First-principles data

Calculations on Ba4CrO12Ru2Sc (P4/mmm) with DFT-r2SCAN yield a ΔHf of -2.57 eV atom⁻¹.

Calculations on Cu3O5Zn2 (C2/m) with DFT-r2SCAN yield a ΔHf of -1.04 eV atom⁻¹.

Calculations on AuCl6V (P-1) with r2SCAN+U+rVV10 yield a ΔHf of -0.88 eV atom⁻¹.

Calculations on AlSi (P2/m) with DFT-r2SCAN yield a ΔHf of 0.10 eV atom⁻¹.

Calculations on AcAs5W2 (P-1) (spin polarisation off) with r2SCAN+rVV10 yield a ΔHf of -0.46 eV atom⁻¹.

With r2SCAN+rVV10, we obtain for IrO5P2 (P-1) a ΔHf of -1.74 eV atom⁻¹.

Calculations on Fe(OH)3·H2O (R3) with r2SCAN+U+rVV10 yield a ΔHf of -1.19 eV atom⁻¹.

With DFT-r2SCAN, we obtain for SrMn2Ge (Cmcm) a ΔHf of -0.35 eV atom⁻¹.

With HSEsol, we obtain for InMoO3 (R3c) a ΔHf of -1.61 eV atom⁻¹.

With r2SCANh, we obtain for H3Mn4O8 (Cm) a ΔHf of -1.73 eV atom⁻¹.

With DFT-r2SCAN, we obtain for AlGaP2 (P-4m2) a ΔHf of -0.63 eV atom⁻¹.

Calculations on Fe7Hf2Nb2Rh (R3m) with DFT-r2SCAN yield a ΔHf of -0.19 eV atom⁻¹.

Calculations on MoCo (Cmme) with DFT-r2SCAN yield a ΔHf of 0.17 eV atom⁻¹.

With HSE06+D3, we obtain for Cd3SSe2 (Cc) a ΔHf of -0.70 eV atom⁻¹.

Experiment gives CaTiO3 (Pnma) a formation enthalpy of -1661 kJ/mol (298 K, Kubaschewski's thermochemical tables). Calculations on cubic CaTiO3 (Pm-3m) with r2SCANh yield a ΔHf of -3.41 eV atom⁻¹.

Calculations on Ti3C (C2/m) with DFT-r2SCAN yield a ΔHf of -0.47 eV atom⁻¹.